BaAg2 [P6/mmm]
functional: r²SCAN
plasma frequency: 4.07 eV
Fermi velocity v_F (rms): 7.54 ×10⁵ m/s
resistivity–mean free path product (ρλ): 22.9 ×10⁻¹⁶ Ω m²
ω_p,min: 3.26 eV
largest principal plasma frequency: 4.42 eV
resistivity–mean free path product along the best axis: 19.7 ×10⁻¹⁶ Ω m²

C36H36Fe2O2S2Sn [P1]
functional: HSE
calculated minimum direct band gap: 4.37 eV
calculated band gap in the presence of spin-orbit coupling: 4.33 eV
calculated lowest direct energy gap with spin–orbit effects: 4.33 eV

PdMgF₆ [P-31c]
functional: r²SCAN
volume: 11.7 Å3/atom
lab value: PdMgF6 (R-3): volume 12.06 Å³/atom (diffraction)

sphene (calcium titanium silicate) [C2/c]
functional: GW (G₀W₀@r2SCAN)
calculated band gap E_g: 5.35 eV

CsIF4 [I4/mcm]
functional: r²SCAN
avg. Bader charge (Cs): 0.95 e
avg. Bader charge (I): 1.90 e
avg. Bader charge (F): -0.71 e

Au₄Pd₅Mg₄ [I4/m]
functional: r²SCAN
plasma frequency: 5.22 eV
Fermi velocity v_F (rms): 7.13 ×10⁵ m/s
resistivity–mean free path product (ρλ): 13.8 ×10⁻¹⁶ Ω m²
ω_p,min: 5.07 eV
largest principal plasma frequency: 5.51 eV
resistivity–mean free path product along the best axis: 12.1 ×10⁻¹⁶ Ω m²

InAu₃Ag₁₂ [P4/mmm]
functional: r²SCAN
mean imaginary part of the interband dielectric function from 800 to 2500 nm: 26

Zn₂CaP₂ [P-3m1]
functional: r2SCAN shifted to the HSE06 gap
refractive index in the long-wavelength limit: 3.02
electronic dielectric constant: 9.12
n at 589 nm: 3.38
static electronic birefringence: 0.002
birefringence value (Δn) at λ = 589 nm: 0.015
direct absorption onset at α = 1 μm⁻¹: 2.62 eV